Calculated properties

Task: estimate the hybrid DFT (HSE06) result for Mg2ZnO3 (space group No. 11).
Answer: computed direct band gap 5.036 eV

Q: What does hybrid DFT (HSE06) give for Rb2ClBr (space group P4/mmm)?
A: The computed direct band gap is 5.687 eV.

Task: estimate the DSH result for BaCdH2O2At2 (space group No. 8).
Answer: computed direct band gap 4.086 eV

Task: estimate the HSE12 result for Mg2Cd3S5 (space group No. 119).
Answer: computed direct band gap 3.250 eV

Q: What does TPSS give for SrSO4 (space group No. 141) (cell parameters taken from CaSO4)?
A: The computed direct band gap is 6.976 eV.

Task: estimate the hybrid DFT (HSE06) result for Cu2ZnSnS2Te2 (space group No. 42) (under an applied pressure of 4 GPa).
Answer: computed direct band gap 0.600 eV

Task: estimate the DFT-PBEsol result for orthorhombic AgAlO2 (strained +3.6% in shear between [001] and [010]).
Answer: computed direct band gap 0.963 eV

Q: What does r2SCAN+rVV10 give for cubic NO2?
A: The computed direct band gap is 3.155 eV.

Q: What does r2SCANh give for Ga5P3As2 (space group No. 160)?
A: The computed direct band gap is 2.123 eV.
In the lab, GaP0.6As0.4 (alloy, F-43m) shows a smallest direct gap of 2.16 eV (polycrystal, 1e+17 carriers per cm³, 300 K, electroreflectance).

Q: What does hybrid DFT (HSE06) give for LaBiO2Se (space group P21/m) (+1.5% uniaxial strain along [001])?
A: The computed direct band gap is 3.375 eV.

Q: What does DFT (LDA) give for NiAs-type BaO (space group No. 194)?
A: The computed direct band gap is 2.318 eV.
In experiments on BaO (NaCl type, Fm-3m), the smallest direct gap is 3.98 eV (single crystal, 2 K, direct gap at X point).

Task: estimate the BEEF-vdW result for ZnTe (space group No. 181) (biaxially strained by +1.2% in the (11-20) plane).
Answer: computed direct band gap 0.210 eV
Experimentally, unstrained ZnTe (F-43m) has a band gap of 2.26 eV (298 K).

Task: estimate the r2SCAN-L result for F (space group C2/m) (at 3 GPa).
Answer: computed direct band gap 2.579 eV

Task: estimate the hybrid DFT (HSE06) result for Au2ZnSiS4 (space group No. 121).
Answer: computed direct band gap 1.456 eV and direction-averaged hole mass m_h (harmonic mean) 0.422 mₑ

Q: What does hybrid DFT (HSE06) give for chalcostibite CuSbS2 (space group No. 62) ([010] axis strained uniaxially by -2.4%)?
A: The computed direct band gap is 1.895 eV, the E_strain is 3.314 meV atom⁻¹ and the uniaxial stress (+ tensile, − compressive) is -2.119 GPa.
Experiment gives unstrained CuSbS2 (orthorhombic chalcostibite, Pnma) a smallest direct gap of 1.41 eV (powder, UV-VIS-NIR diffuse reflectance).

Task: estimate the hybrid DFT (HSE06) result for BeZn3Te4 (space group P-4m2) (+2.4% biaxial strain in the (100) plane, other dimensions held).
Answer: computed direct band gap 2.284 eV

Q: What does DFT (LDA) give for K3Na6As2P (space group No. 71) ((010) biaxial strain, ε_∥ = +3%, ε_⊥ = 0)?
A: The computed direct band gap is 0.232 eV.

Task: estimate the DFT-PBEsol result for Al3PAs2 (space group Pmm2) (on the lattice of Ga3PAs2).
Answer: computed direct band gap 1.242 eV

Q: What does GW (G₀W₀@HSE06) give for YTeBr (space group Pmmn) (+2% biaxial strain in the (001) plane)?
A: The computed direct band gap is 3.012 eV.

Task: estimate the rev-vdW-DF2 result for SnGe2N4 (space group No. 74) (biaxially strained by +1.5% in the (010) plane).
Answer: computed direct band gap 0.751 eV

Task: estimate the PBE0 result for Ga2Se3 (space group Pnma) (on the lattice of Sb2Se3).
Answer: computed direct band gap 2.162 eV
In the lab, unstrained Ga2Se3 (α, sphalerite, F-43m) shows a smallest direct gap of 2.1 eV.

Q: What does SCAN+rVV10 give for Ba2ScLiO4 (space group No. 123)?
A: The computed direct band gap is 2.257 eV.

Task: estimate the M06-SX result for InAlPAs (space group No. 115) (cell parameters taken from InAlPSb).
Answer: computed direct band gap 1.188 eV

Task: estimate the r2SCAN+D3(BJ) result for GaBrI2 (space group No. 2) (under an applied pressure of 8 GPa).
Answer: computed direct band gap 1.697 eV

Task: estimate the DFT-PBEsol result for Cs3RbTe2 (space group P-4m2) (on the lattice of Cs3RbSe2).
Answer: computed direct band gap 2.080 eV

Q: What does BLYP give for CsRbI2 (space group No. 123)?
A: The computed direct band gap is 3.826 eV.

Q: What does v2-sregTM give for InSbS3 (space group No. 12)?
A: The computed direct band gap is 1.414 eV.

Q: What does hybrid DFT (HSE06) give for CuInSTe (space group No. 24)?
A: The computed direct band gap is 0.778 eV.

Task: estimate the revTPSS result for KRbLi2ZrTe4 (space group No. 3).
Answer: computed direct band gap 1.736 eV

Q: What does hybrid DFT (HSE06) give for GaAl3N4 (space group C2/m) (at 4 GPa)?
A: The computed direct band gap is 5.047 eV.
In experiments on GaAl3N4 (alloy, P63mc), the band gap is 5.2 eV (film, doped, 295 K, photoluminescence).

Task: estimate the PBEsol+D3 result for Ga2AlSb3 (space group No. 119) ([100] axis strained uniaxially by +1.2%).
Answer: computed direct band gap 0.299 eV

Task: estimate the DFT-PBEsol result for Ca3ZnN2O (space group No. 123).
Answer: computed direct band gap 1.246 eV